MS1 run on Cs₂AsPS₆ (space group Imm2, #44) finished: hole mass (harmonic mean over directions) = 2.004 m_e, energy of mixing from CsPS3 and CsAsS3 in the Immm structure = 1.092 meV/atom
DFT-LDA run on GeSi₅ (space group Pm, #6), point defect Al_Ge, 1 in 8 (remark: doubtful: it includes the strain energy of another functional's geometry) finished: substitution energy = 0.51 eV
OFR2 run on ZrO (space group C2/m) (remark: doubtful: it includes the strain energy of another functional's geometry) finished: formation energy = -2.61 eV/atom
r2SCAN+rVV10 run on YCo₄Ni₈ (space group C2/m, #12) finished: density of states within about 0.4 eV of the Fermi level = 0.948 states/eV per atom, spin polarisation near the Fermi level = -64.85 %, largest spin moment on one atom = 1.834 μB
r²SCAN run on Na₂AlScTe₄ (space group P2/m, #10) finished: volume = 28.2 Å³/atom
r²SCAN run on Ag₂Al (space group P-62m, #189) finished: density of states within about 0.4 eV of the Fermi level = 0.253 states/eV per atom
GGA-PBEsol run on Sr₅Si₂Bi (space group I4/mcm, #140), neutral point defect V_Bi, 32-atom cell (remark: doubtful: it relaxed to a cell whose proportions differ from the given one's by over 8%) finished: density of states within about 0.4 eV of the Fermi level = 0.427 states/eV per atom
r²SCAN run on Co₅B₂Si (space group Fmmm, #69), neutral point defect V_B, 32-atom cell finished: density of states within about 0.4 eV of the Fermi level = 0.592 states/eV per atom, spin polarisation near the Fermi level = -34.61 %, net spin moment of the cell = 21.66 μB, largest spin moment on one atom = 1.267 μB
HSE run on Sc7AlN8 (space group P2/m), neutral N vacancy (site 1 of 4), 32-atom cell, from the pure elements (remark: doubtful: it includes the strain energy of another functional's geometry) finished: formation energy = 3.99 eV
DFT-LDA run on HfTiS4 (space group C2/m) (remark: doubtful: the gap is so narrow that the bands may be inverted) finished: hole mass (harmonic mean over directions) = 0.244 m_e
HSE run on Sr₂Au₃Al₆ (space group P-62m, #189), (10-10) facet, 20.6 Å film finished: work function = 3.10 eV
GGA-PBEsol run on SrTeF₆ (space group C2/m, #12), (100) facet, 8.9 Å film finished: surface energy = 0.16 J/m2
GGA-PBEsol run on Pt₅SnP (space group P4/mmm, #123), neutral point defect V_Pt (11-fold site), 28-atom cell finished: density of states within about 0.4 eV of the Fermi level = 0.369 states/eV per atom
BLYP run on La3IrSn3Ge2 (space group P-62m), (10-10) surface, 6.6 Å film (remark: doubtful: it includes the strain energy of another functional's geometry) finished: surface energy = 0.37 J/m2
sX-LDA run on MoSeTe (space group P6₃mc, #186) finished: computed band gap = 0.84 eV
r²SCAN run on Al₂BiSbO₈ (space group Cmmm, #65), (010) facet, 9.8 Å film finished: electron affinity = 6.69 eV
r2SCAN-L run on ZrTaO₄ (space group P2₁/c, #14), (001) facet, 10.5 Å film (remark: doubtful: it includes the strain energy of another functional's geometry) finished: surface energy = 1.18 J/m2
GGA-PBEsol run on Ba₄Ag₂O (space group P2₁/m, #11), (100) facet, 14.6 Å film finished: work function = 2.22 eV
DSH run on AlTaO₄ (space group P2/c, #13) finished: computed band gap = 6.17 eV
PET-OMat-S (machine-learned potential) run on Zr₂Sn (space group P6₃/mmc, #194) (remark: without LO-TO splitting) finished: highest zone-center phonon = 212 cm-1
AM05 run on Ga2AlP2As (space group Pmm2), Ge substituting for Al (next to 2 As and 2 P), 1 in 4 finished: computed widest gap near the Fermi level = 0.820 eV, computed gap between filled and empty levels = 0.000 eV
DFT-LDA run on In4Bi (space group C2/m) (remark: doubtful: it includes the strain energy of another functional's geometry) finished: formation energy = 0.02 eV/atom
HISS run on Nb4V2Mo3 (space group P-3m1), (10-10) surface, 7.8 Å film finished: computed band gap = 0.00 eV
GGA-PBEsol run on YbMn₂Ge₂ (space group I4/mmm, #139) finished: largest spin moment on one atom = 2.009 μB [measured: ordered moment 3.03 μB (for Mn, at 10 K, by neutron diffraction, on a powder)]